Calculated properties

Compound  Symmetry  System  Functional  Remark  Result  experiment
Ca₂FeO₆Sb  P2₁/m, monoclinic  biaxially strained by +4.5% in the (100) plane, cell otherwise fixed  DFT-PBE  not the ground state  largest local spin magnetic moment μ_spin 3.956 Bohr magnetons; ΔE vs. the undeformed cell 42.79 meV atom⁻¹; ⟨σ_∥⟩ (tension positive) 12.00 GPa  -
AlBa₂F₉Mn  P2₁, monoclinic  -  PBE+U  -  largest local spin magnetic moment μ_spin 4.660 Bohr magnetons  -
Ag₆Co₆NiSi₂  Fd-3m, cubic  -  DFT-PBE  -  largest local spin magnetic moment μ_spin 1.190 Bohr magnetons  -
FeGaO₆Sb₂  R3, rhombohedral  -  PBE+U  -  largest local spin magnetic moment μ_spin 4.140 Bohr magnetons  -
Mn₂O₄S  Pnma, orthorhombic  -  DFT-r2SCAN  -  largest local spin magnetic moment μ_spin 4.530 Bohr magnetons  -
La8Mn4O17  C2  -  PBE+U  -  largest local spin magnetic moment μ_spin 4.500 Bohr magnetons  -
KLiMn₃O₆  C2, monoclinic  at a pressure of 12 GPa  DFT (LDA)  -  largest local spin magnetic moment μ_spin 3.241 Bohr magnetons  -
CdF₆LiV  P-31c, trigonal  -  DFT-r2SCAN  -  largest local spin magnetic moment μ_spin 1.850 Bohr magnetons  -
F₇Fe₂K₂Rb  I4/mmm, tetragonal  -  PBE+U  -  largest local spin magnetic moment μ_spin 3.770 Bohr magnetons  -
O₈V₃Zr  C2/m, monoclinic  -  PBE+U  -  largest local spin magnetic moment μ_spin 1.053 Bohr magnetons  -
F₅MgV  C2/c, monoclinic  -  PBE+U  -  largest local spin magnetic moment μ_spin 1.900 Bohr magnetons  -
Al₃Ru₂Ti₃  Pmm2, orthorhombic  -  DFT-PBEsol  doubtful: the run may have ended in a false, metastable or unconverged electronic or spin state  largest local spin magnetic moment μ_spin 0.006 Bohr magnetons  -
CuO₂V  P6₃/mmc, hexagonal  at a pressure of 3 GPa  DFT-PBE  doubtful  largest local spin magnetic moment μ_spin 1.746 Bohr magnetons  -
NbO₄V  Cmmm, orthorhombic  under biaxial strain of +2.25% in the (001) plane  optB86b-vdW  not the ground state  largest local spin magnetic moment μ_spin 1.163 Bohr magnetons  -
KMoIn2F6  Fm-3m  -  DFT-PBE  -  largest local spin magnetic moment μ_spin 1.669 Bohr magnetons  -
rutile nickel difluoride  P4₂/mnm, tetragonal  -  PBE+U  -  largest local spin magnetic moment μ_spin 1.839 Bohr magnetons  ordered moment 2 μB (tetragonal, for Ni, 23 K)
Br₂CoO₂Ti  -  nanosheet  DFT-HSE06  -  largest local spin magnetic moment μ_spin 2.650 Bohr magnetons  -
EuHfKO₆W  F-43m, cubic  -  LAK  -  largest local spin magnetic moment μ_spin 6.453 Bohr magnetons  -
Mn₂Na₂O₃  P4₃2₁2, tetragonal  -  PBE+U  -  largest local spin magnetic moment μ_spin 4.500 Bohr magnetons  -
B₃MgNiO₇  Cmme, orthorhombic  -  DFT-r2SCAN  -  largest local spin magnetic moment μ_spin 0.970 Bohr magnetons  -
Cs₃FeO₃Rb  P-1, triclinic  -  PBE+U  -  largest local spin magnetic moment μ_spin 3.660 Bohr magnetons  -
NaFeO₂ (sodium ferrite)  C2/m, monoclinic  biaxially strained by +1% in the (100) plane, cell otherwise fixed  SCAN  -  largest local spin magnetic moment μ_spin 4.090 Bohr magnetons  unstrained NaFeO2 (β, Pna21): ordered moment 4.2 μB (for Fe, 290 K)
PbNbVO6  R3  -  PBE+U  -  largest local spin magnetic moment μ_spin 0.000 Bohr magnetons  -
Li₃Ni₂O₆Sb  C2/m, monoclinic  -  DFT-r2SCAN  -  largest local spin magnetic moment μ_spin 1.660 Bohr magnetons  ordered moment 1.62 μB (for Ni, low-temperature neutron powder diffraction)